{"formula": "In6AlSb7", "sg": "R3", "xc": "vdW-DF3-opt1", "lowest optical-branch frequency at the BZ center (negative for an imaginary mode) [cm-1]": 42.47}
{"formula": "Nb3W3Mo2", "sg": "Cmm2", "case": "+3% uniaxial strain along [100]", "xc": "SevenNet-l3i5 (machine-learned potential)", "strain energy per atom [meV/atom]": 7.707, "axial stress under uniaxial loading (tensile positive) [GPa]": 4.820}
{"formula": "Au2Pb3", "sg": "P6_3/mmc", "case": "+1% biaxial strain in the (0001) plane, other dimensions held", "xc": "LDA", "calculated E_g [eV]": 0.00}
{"formula": "YCuSnS3", "sg": "P2_1/m", "case": "+1.5% biaxial strain in the (001) plane", "xc": "DD-RSH-CAM+SOC", "calculated direct band gap [eV]": 2.402}
{"formula": "Li5AgSe4", "sg": "C2/m", "xc": "PBEsol", "D(E) averaged from about 0.2 eV below to about 0.2 eV above E_F [states/eV per atom]": 0.160}
{"formula": "Ti2Ag5", "sg": "R-3m", "xc": "EAM (force field)", "incompressibility [GPa]": 99}
{"formula": "C2F6Hg2O6S2", "sg": "P-1", "case": "at 3 GPa", "xc": "r2SCAN+D3(BJ)", "lattice parameter a [angstrom]": 4.826, "lattice constant b [angstrom]": 5.199, "c-axis length [angstrom]": 9.214, "crystallographic density D_x [g/cm3]": 5.089, "nearest-neighbor distance averaged over all atoms [angstrom]": 1.479, "shortest F nearest-neighbour distance [angstrom]": 1.323}
{"formula": "Mg3Pt3Cu2", "sg": "Immm", "xc": "r2SCAN", "D(E) averaged from about 0.2 eV below to about 0.2 eV above E_F [states/eV per atom]": 0.353}
{"formula": "ordered Sn0.125Si0.875C", "sg": "R3m", "case": "+2% biaxial strain in the (0001) plane, other dimensions held", "xc": "PET-MAD-S 1.6 (machine-learned potential)", "strain energy per atom [meV/atom]": 14.14, "average in-plane normal stress (+ tensile, − compressive) [GPa]": 9.893}
{"formula": "Bi4SeS2", "sg": "R-3m", "xc": "LDA", "remark": "doubtful: it includes the strain energy of another functional's geometry", "ΔH_f [eV atom⁻¹]": -0.24}
{"formula": "Ni5Sn2", "sg": "P4/mmm", "case": "on the lattice of Pt5Sn2", "xc": "HSE06", "incompressibility [GPa]": 31}
{"formula": "Ti3PbO", "sg": "Pm-3m", "case": "on the lattice of Ti3SnO", "xc": "optB88-vdW", "net magnetization [μB per atom]": 0.44}
{"formula": "Ni2AgPb", "sg": "P4/mmm", "xc": "MVS", "D(E) averaged from about 0.4 eV below to about 0.4 eV above E_F [states/eV per atom]": 0.569}
{"formula": "Ni4Au3", "sg": "I4/mmm", "xc": "LDA", "remark": "doubtful: it includes the strain energy of another functional's geometry", "ΔH_f [eV atom⁻¹]": 0.10}
{"formula": "K7CuO4", "sg": "Imm2", "xc": "PBEsol", "D(E) averaged from about 0.4 eV below to about 0.4 eV above E_F [states/eV per atom]": 0.393}
{"formula": "Y3Lu3Ta2O14", "sg": "C2", "xc": "r2SCAN", "directional harmonic mean hole mass ⟨1/m_h*⟩⁻¹ [m_e]": 1.770}
{"formula": "zinc aluminate spinel", "case": "+4.5% shear strain between [001] and [110]", "xc": "PBEsol", "conduction-band effective mass [m_e]": 0.34}
{"formula": "Ta4Fe2NiPtSn4", "sg": "I-4", "xc": "r2SCAN", "elastic stiffness c13 [GPa]": 113.8, "elastic stiffness c33 [GPa]": 305.6, "elastic stiffness c44 [GPa]": 81.03, "Poisson's ratio (Voigt–Reuss–Hill average)": 0.293, "longitudinal sound velocity v_l (polycrystalline) [km s⁻¹]": 4.937, "shear sound speed (polycrystalline) [km s⁻¹]": 2.673}
{"formula": "Nb2O5 (niobia)", "sg": "C2/m", "expt.": "Nb2O5 (C2/c): volume 11.91 Å³/atom (diffraction)", "xc": "r2SCAN", "remark": "doubtful: a label or description may not fit the structure that was computed", "V/N [Å³ per atom]": 17.2}
{"formula": "Eu3Fe2O5", "sg": "C2/m", "xc": "PBE+U", "ΔH_f [eV atom⁻¹]": -2.44}
{"formula": "LiFeS2", "sg": "I-42d", "xc": "evGW@r2SCAN", "calculated E_g [eV]": 3.60}
{"formula": "VFeCoPd", "sg": "Pmmm", "xc": "WC", "remark": "doubtful", "D(E) averaged from about 0.2 eV below to about 0.2 eV above E_F [states/eV per atom]": 0.510, "mean carrier speed at the Fermi energy [10⁵ m/s]": 3.263, "DOS spin polarization near E_F [%]": -77.36, "highest spin moment of any atom [μB]": 2.129}
{"formula": "Y3PdIn5", "sg": "P-62m", "case": "+1.5% uniaxial strain along [1-100], other dimensions held", "xc": "PET-MAD-S 1.6 (machine-learned potential)", "strain energy per atom [meV/atom]": 2.099, "axial stress under uniaxial loading (tensile positive) [GPa]": 1.904}
{"formula": "PbRuO3", "sg": "P2_1/m", "xc": "HSE06", "Pb-site bond length averaged over the 8 nearest neighbours [angstrom]": 2.710}